| crystal | symmetry | experimental value | method | average volume per atom [Å^3/atom] |
|---|---|---|---|---|
| Ti₅Sn₂Se₁₂ | C2/m | - | r2SCAN+rVV10 | 24.8 |
| Y₃Cu₂Zn₂P₅ | R3m | - | r²SCAN | 18.6 |
| PbF₃ | R3̄ | - | GGA-PBE | 15.0 |
| Ba3Fe2O5(OH)4 | P1 | - | r2SCAN+rVV10 | 10.9 |
| cubic potassium calcium chloride | - | - | r2SCAN+rVV10 | 30.0 |
| Ti₂WN₃ | P6̄2m | - | r²SCAN | 9.8 |
| SrCu₂P₄ | Fddd | - | r²SCAN | 18.1 |
| strontium germanate | Cmcm | SrGeO3 (C2/c): volume 15.91 Å³/atom (293 K, diffraction) | HSE | 15.7 |
| MgZn₂P₂ | I4̄2d | - | r2SCAN+rVV10 | 18.6 |
| Ca₂P₂S₆ | P2₁/c | - | r²SCAN | 22.2 |
| SrIr₂P₂ | P3₂21 | - | r²SCAN | 18.6 |
| LaCu₃Te₃ | R3̄ | - | r²SCAN | 25.5 |
| BaSrPI | R3m | - | r²SCAN | 37.7 |
| BaPdP2 | Cmcm | - | GGA-PBEsol | 27.8 |
| double perovskite barium neodymium niobate | - | volume 15.69 Å³/atom (diffraction) | GGA-PBE | 16.1 |
| KSrCoF₆ | Cm | - | r2SCAN+U | 13.2 |
| Na₃(BF₄)I₂ | P2₁ | - | GGA-PBE | 22.3 |
| BeP₂O₄F₄ | I4̄ | - | r2SCAN+rVV10 | 25.4 |
| SrAg₄Sb₂ | R3̄m | volume 23.19 Å³/atom (295 K, diffraction) | GGA-PBE | 23.9 |
| TlScZrS₆ | C2/m | - | r2SCAN+rVV10 | 22.0 |
| Ba₂TiPoO₆ | Fm3̄m | - | HSE | 14.6 |
| KSc(CO₃)₂ | R3̄ | - | r2SCAN+rVV10 | 12.5 |
| Ba₂MnO₄F₂·H₂O | P4̄2₁m | - | r2SCAN+U | 14.7 |
| Dy2InGe2 | P4/mbm | volume 22.20 Å³/atom (120 K, diffraction) | r²SCAN | 22.5 |
| InMoF₆ | R3̄ | - | r²SCAN | 14.4 |
| CsFe₂TeSe₂ | Cmcm | - | r2SCANh | 31.2 |
| Tl3W2Cl9 | R3m | - | r2SCAN+rVV10 | 25.1 |
| CaLaIn₄ | P6₃/mmc | - | r²SCAN | 28.3 |
| La₅Pb₃Sb | P6₃/mcm | - | r²SCAN | 34.3 |
| MnSnO₂(OH)₂ | Fdd2 | - | r2SCAN+rVV10 | 9.3 |
| L21 Co₂NbAl | - | - | r2SCAN+rVV10 | 13.0 |
| Li2Cu2IrO6 | C2/m | - | r²SCAN | 10.3 |